Computed values

When C5Cl3MnO5Sn (P21/c) (-2% biaxial strain parallel to (001)) is calculated with r²SCAN+rVV10, the longest Mn bond length in the first coordination shell is 1.855 angstrom.
When Cu2ZnGeSe4 (CZGeSe) (I-4) is calculated with B3PW91, the calculated electronic band gap is 1.4 eV. Experiment gives it a band gap of 1.38 eV (powder, diffuse reflectance).
We ran PBEsol on Ca2PH (P4/nmm) and found that its mean atomic volume is 18 Å3/atom.
We ran LMBJ on SnZrO3 (Amm2) and found that its CBM effective mass is 0.42 m_e.
We ran TPSS on L12 Fe3Ge (+3% equibiaxial strain in (001), other strain components zero) and found that its magnetization M is 1.8 μB per atom. In experiments on unstrained Fe3Ge (cubic L1_2 (ε1), Pm-3m), the saturation moment per atom is 1.65 μB (0 K).
We ran PET-OMat-S (machine-learned potential) on Pt3Au2Ga2 (R-3m) and found that its lowest zone-center optical phonon frequency (negative if imaginary) is 54.28 1/cm.
We ran MACE-MPA-0 (machine-learned potential) on Ni2Cu3Pt3Al2 (Pm) and found that its bulk modulus B is 163 GPa.
When La2Ni2Au (Cmmm) (-2.4% biaxial strain in the (001) plane, other dimensions held) is calculated with vdW-DF-C09, the mean density of states in a window of roughly ±0.2 eV centred on EF is 0.765 states/eV per atom.